Hf$_3$Zr$_2$C$_2$N$_3$ (R3m, #160), (0001) in-plane biaxial strain of +0.8%
functional: PET-OMAD-S (machine-learned potential)
atomic volume: 12.0 Å^3/atom

GeCS$_4$ (I$\bar{4}$, #82)
functional: MACE-MPA-0 (machine-learned potential)
atomic volume: 20.5 Å^3/atom

NiCu$_3$ (R$\bar{3}$m, #166), (0001) in-plane biaxial strain of +0.5%
functional: LDA
atomic volume: 10.6 Å^3/atom

SnGeSe$_4$ (P$\bar{3}$m1, #164), uniaxially strained by -2.4% along [0001]
functional: rev-vdW-DF2
atomic volume: 24.0 Å^3/atom

MgSnO$_2$ (P4mm, #99)
functional: PBE+D3(BJ)
atomic volume: 17.2 Å^3/atom

CoNi$_2$Cu (C2/m, #12), (001) in-plane biaxial strain of -1%
functional: PET-OMat-S (machine-learned potential)
atomic volume: 10.9 Å^3/atom

AlTaO4 (P-4m2), at 6 GPa
functional: PBEsol
atomic volume: 9.5 Å^3/atom
experiment: AlTaO4 (C2/m) at ambient pressure: volume 11.73 Å³/atom (diffraction)

Sc$_3$AlN$_4$ (P$\bar{4}$3m, #215)
functional: LAK
atomic volume: 13.7 Å^3/atom